First-principles data

When Hf3TiP4 (P-6m2, no. 187) (P-6m2 configuration, 50% heteroatomic pairs) is calculated with PET-OMAD-S (machine-learned potential), the bulk modulus is 146 GPa. When BaCaCu8P4 (C2/m) (+0.75% biaxial strain in the (100) plane) is calculated with GGA-PBEsol, the DOS within ~0.4 eV of EF is 0.351 states/eV per atom, the total energy per atom referenced to zero strain is 0.729 meV/atom and the mean in-plane stress σ∥ (positive = tensile) is 1.158 GPa. We ran PET-OMAD-S (machine-learned potential) on Pb5Sn2Se7 (Immm, no. 71) (Immm configuration, 43% heteroatomic pairs) (remark: without LO-TO splitting) and found that its highest-frequency Γ mode without LO–TO splitting is 140 1/cm. We ran WC on Fe6PtPd (Fm-3m) (+1.5% uniaxial strain along [001], other dimensions held) and found that its DOS within ~0.2 eV of EF is 1.059 states/eV per atom, its spin polarization near the Fermi level is -69.77 %, its maximum atom-resolved spin moment is 2.720 μB, its total energy per atom referenced to zero strain is 2.095 meV/atom and its σ (uniaxial, tension positive) is 3.154 GPa. We ran r²SCAN on FePd4Pt4 (C2/m, no. 12) and found that its computed E_gap is 0.0 eV. We ran GGA-PBEsol on MnNi3Co (I4mm, no. 107) and found that its ΔHf is 0.1 eV atom⁻¹. When CaB2O3F2 (P31m, no. 157) (in the SrB2O3F2 lattice) is calculated with GGA-PBEsol, the computed E_gap is 6.3 eV. We ran PET-MAD-S 1.6 (machine-learned potential) on BaSnS3 (Cmcm, no. 63) and found that its mean atomic volume is 25 A^3/atom. When NiCr2SnO6 (R3) (+1.5% biaxial strain in the (11-20) plane, other dimensions held) is calculated with PBEsol+DMFT, the maximum dynamically screened moment of a d shell in the paramagnetic state is 2.944 μB and the largest equal-time local magnetic moment of any d shell is 3.075 μB. We ran LDA on oxide argyrodite Li6PO5Br and found that its mean atomic volume is 10 A^3/atom. When Pd5Mg (P-62m, no. 189) is calculated with MACE-MPA-0 (machine-learned potential), the C44 is 34.11 GPa, the Poisson's ratio νH in the Hill approximation is 0.352, the polycrystalline longitudinal sound velocity is 4.278 km/s, the transverse acoustic velocity vT in polycrystalline form is 2.045 km/s and the Debye temperature derived from elastic moduli is 272.6 K. We ran r²SCAN on BaCaBiBr (R-3m, no. 166) (-4.5% [1-100] uniaxial strain) (remark: doubtful) and found that its me* is 0.69 m₀. When C8H8Sb2Se2 (C2/c, no. 15) (P = 3 GPa) is calculated with HSE06+D3(BJ), the computed E_gap is 0.0 eV. When Hf6PtAl2 (P-62m) is calculated with r²SCAN, the lattice parameter a is 7.902 Å, the c is 3.335 Å, the density is 12.15 g/cm3, the average nearest-neighbour interatomic distance is 2.825 Å, the shortest Al nearest-neighbour distance is 2.932 Å and the maximum first-shell bond length around aluminum is 2.936 Å. Measurements on Hf6PtAl2 (P-62m) find a = 7.905, c = 3.344 Å (polycrystal, X-ray powder diffraction). We ran r2SCAN+D3(BJ) on skippenite (Bi2Se2Te) (R-3m, no. 166) (+3.6% [0001] uniaxial strain) and found that its mean atomic volume is 32 A^3/atom. In experiments on unstrained Bi2Se2Te (R-3m), the volume is 29.43 Å³/atom (diffraction). When Ba3In4O9 (R32) is calculated with EV93, the me* is 0.28 m₀.